Calculated properties

AgCuSiTe₄Zn [I-4], temperature: 300, mass of: Ag, mass: 197.0 / Boltzmann equation in r²SCAN+rVV10, with Ag's mass set to 197 / mean lattice thermal conductivity at 300 K by the Boltzmann equation in r2SCAN, with one element's mass changed: 2.05 W/(m K) / lattice thermal conductivity in its best direction at 300 K by the Boltzmann equation in r2SCAN, with one element's mass changed: 2.22 W/(m K) / lattice thermal conductivity in its worst direction at 300 K by the Boltzmann equation in r2SCAN, with one element's mass changed: 1.71 W/(m K) / ratio of the best direction's lattice thermal conductivity to the worst's at 300 K by the Boltzmann equation in r2SCAN, with one element's mass changed: 1.30 / mean lattice thermal conductivity with one isotope of each element at 300 K by the Boltzmann equation in r2SCAN, with one element's mass changed: 2.08 W/(m K) / mean width of the phonons, as a share of their frequency, at 300 K by the Boltzmann equation in r2SCAN, with one element's mass changed: 2.08 %
Bi6FeNb3O18 [P1] / r²SCAN / lowest optical vibration at Γ in either order: 37 cm⁻¹ / spin-phonon shift at Γ: 1 cm⁻¹
Nb₂Pd₅Pt₅ [C2/m] / r²SCAN, intrinsic part, bands filled at 300 K / spin Hall conductivity in r2SCAN with the spin along its own flow: 293 ħ/e S/cm / spin Hall conductivity in r2SCAN: 296 ħ/e S/cm
Ca₂Ge₃O₈ [C2/m] / r²SCANh / computed band gap: 4.9 eV
(150)-oriented Sn₄Sr surface [Cmcm] / r²SCAN / work function: 3.7 eV
beta-GeO₈P₂Sr / r²SCAN / energy of formation: -2.5 eV/atom
KDy(CO3)2 [C2/c] / the Hubbard-I limit (on PBEsol, with multiplets scaled to measurement) / f ion's valence in the Hubbard-I limit: 3 / energy to bring an electron from the filled bands into the f shell, in the Hubbard-I limit: 5.3 eV
PbZrO4 [P2/c], temperature: 300 / r²SCAN / lattice thermal conductivity along c at 300 K by the Boltzmann equation in r2SCAN: 9.95 W/(m K)
BaPt [P6₃/mmc] / r²SCAN / bulk modulus: 55 GPa
Si₅V₆ [Ibam] / r²SCAN / net moment: 0.1 μB/atom
CuNi₉Ta₂ [P4/mmm] / r²SCAN / computed band gap: 0.0 eV
BaSrNiWO6 [F-43m] / Slack's formula on r²SCAN+U's elastic constants / lattice thermal conductivity at 300 K by Slack's formula: 12.0 W/(m K)
CaMg₂P₂ [P-3m1] / GW (G₀W₀@r²SCAN) / computed band gap: 2.6 eV
rock salt hafnium(III) nitride / PBEsol, harmonic / lowest optical phonon at Γ (negative if imaginary) by PBEsol: 503 cm⁻¹ / highest phonon at Γ without the LO shift by PBEsol: 503 cm⁻¹ / lowest phonon among the waves that double the cell (negative if imaginary) by PBEsol: 122 cm⁻¹ / most imaginary phonon (negative, or 0 if there is none) by PBEsol: 0 cm⁻¹ / top of the phonon spectrum by PBEsol: 551 cm⁻¹ / mean phonon frequency by PBEsol: 323 cm⁻¹
La₃OZn [Imma] / r²SCAN / logarithmic mean energy of the phonons that couple in r2SCAN: 7.5 meV / London penetration depth without defects in r2SCAN: 88 nm / coherence length without defects in r2SCAN: 114 nm / spread of the superconducting gap over the Fermi surface in r2SCAN: 64 % / product of λ and the phonons' mean square energy in r2SCAN: 142 meV²
Ge₃SnZr₂ [Pmma] / r²SCAN / net moment: 0.0 μB/atom
PaZr [Pmmn] / r²SCAN / bulk modulus: 95 GPa
ScMn4Al8 [I4/mmm] / r²SCAN / density: 4.11 g/cm³ / energy above competing phases: 17 meV/atom / cohesive energy: 3.86 eV/atom / states at Fermi level: 0.28 per eV per atom
BiCo₄Cu₃O₁₂ [Im-3] / r²SCAN+U / net moment: 0.0 μB/atom
Pu2Ir3Ge [R-3m] / r²SCAN / volume: 18 Å³/atom
AuOSc₃ [I4/mcm] / r²SCAN+rVV10 / density: 7.03 g/cm³ / energy above competing phases: -84 meV/atom / cohesive energy: 5.67 eV/atom / states at Fermi level: 0.24 per eV per atom
PtTb₄Zn₃ [P4/mmm] / r²SCAN / density: 9.61 g/cm³ / energy above competing phases: 18 meV/atom / states at Fermi level: 0.73 per eV per atom
Co₂SbTe₂ [P6₃/mmc] / r²SCAN+rVV10 / net moment: 0.0 μB/atom
(201)-oriented BS₃Y₄ surface [Cmmm] / r²SCAN / work function: 2.8 eV